Calculated properties

[RPBE] MgO2 (magnesium peroxide) (R-3m, rhombohedral): formation energy from the elements = -1.5 eV per atom [measured: MgO2 (Pa-3): formation enthalpy -148.9 kcal/mol (298 K)]
[PBE+D3] InB2P3 (R3, rhombohedral), (11-20) plane strained biaxially by -1% (remark: doubtful): electron effective mass m* = 0.36 m_0
[DFT-PBE] Li16Ta2N8O (R-3, rhombohedral), ε_biax = +1.5% in the (0001) plane, all other strains zero: hole effective mass (harmonic mean over directions) = 2.872 m_0, ΔE vs. the undeformed cell = 2.256 meV per atom, mean in-plane stress (negative in compression) = 2.799 GPa
[PBE+D3] Ag2Hg2Cl3Br (Pmm2, orthorhombic) (remark: doubtful: it includes the strain energy of another functional's geometry): formation energy from the elements = -0.4 eV per atom
[rev-vdW-DF2] Pb2Si6C7Ge (P3m1, trigonal): average DOS within approximately ±0.4 eV of the Fermi level = 0.134 states/eV per atom
[DFT-PBEsol] Al4GeO8 (C2/m, monoclinic), at the lattice parameters of Ga4GeO8: calculated electronic band gap = 3.1 eV
[DFT-PBEsol] Mg2ZrSnO6 (Fm-3m, cubic): electron effective mass m* = 0.27 m_0
[DFT-PBE] Co2B (I4/mcm), +3% biaxial strain in the (001) plane: strain along the (001) plane normal = -3.384 %
[HSEsol] GeSe (germanium selenide), freestanding sheet, uniaxial strain of +2.4% parallel to the shortest primitive vector (remark: doubtful: the k-points may have missed a band edge, or a crossing of bands): calculated direct gap Eg,dir = 1.318 eV
[AM05] ordered Ga0.5Al0.5Sb (R3m, rhombohedral), (0001) plane strained biaxially by -1%: calculated direct gap Eg,dir = 0.390 eV
[vdW-DF2] B4Ge (R-3m, rhombohedral): formation energy from the elements = 0.4 eV per atom
[DFT-PBE] SrNiAu2As (P4/nmm, tetragonal): lattice parameter along the a axis = 6.723 Å, unit-cell parameter c = 4.648 Å
[DFT-PBE] KFe2As2 (I4/mmm, tetragonal): average DOS within approximately ±0.2 eV of the Fermi level = 0.808 states/eV per atom, spin polarization around the Fermi energy = -61.72 %, largest atomic spin magnetic moment = 0.991 Bohr magnetons
[DFT-PBEsol] BiSb3Se2Te4, sheet, +1% uniaxial strain along a shortest lattice vector: ΔE vs. the undeformed cell = 0.590 meV per atom, σ2D (uniaxial, tensile positive) = 0.628 N/m
[HSEsol] SnCdSSe, freestanding sheet (remark: doubtful): E_vac − E_CBM = 3.5 eV
[DFT-PBE] HfTi2N3 (I4/mmm, tetragonal), (001) plane strained biaxially by +0.75%: strain along the (001) plane normal = -0.318 %
[DFT-PBE] ordered Hf0.5Zr0.5O2 (P-4m2, tetragonal), +0.8% axial strain in the [110] direction (remark: doubtful): hole effective mass (harmonic mean over directions) = 1.534 m_0
[DFT-PBE] Nb3WO8 (P2/m, monoclinic), -3% axial strain in the [010] direction: average DOS within approximately ±0.4 eV of the Fermi level = 0.399 states/eV per atom, uniaxial stress σ (positive in tension) = -9.701 GPa
[DFT-PBE] SiSn (Pmm2): formation energy from the elements = 0.1 eV per atom
[HSE06@PBE] Na2Bi2O3Se (Imm2, orthorhombic): calculated electronic band gap = 2.2 eV
[SevenNet-l3i5 (machine-learned potential)] VSiC2 (P6_3mc, hexagonal) (remark: without LO-TO splitting): highest optical phonon frequency at Γ = 752 cm⁻¹
[DFT-PBE] wurtzite indium antimonide, initial space group Cmc21: C44 = 15.33 GPa, ΔE relative to the WZ phase = 0.00 meV per atom, Hill-averaged Poisson ratio = 0.282, empirical-model Hv = 2.823 GPa, vL (polycrystal) = 3.384 km s⁻¹, polycrystalline transverse sound velocity = 1.864 km s⁻¹ [measured: InSb (F-43m): microindentation hardness 220 kgf/mm², longitudinal speed of sound 3.59 km/s (293 K), transverse speed of sound 1.91 km/s (293 K); InSb (sphalerite, F-43m): Poisson's ratio 0.27]
[r2SCAN+D3(BJ)] InS (P-6m2): formation energy from the elements = -0.8 eV per atom [measured: InS (Pnnm): formation enthalpy -140.6 kJ/mol (298 K)]
[PET-OMAD-S (machine-learned potential)] 6H-ZnS (P63mc), -3% uniaxial strain along [0001]: V/N = 19 Å^3/atom [measured: unstrained ZnS (8-layer polytype, P63mc): volume 19.71 Å³/atom (diffraction)]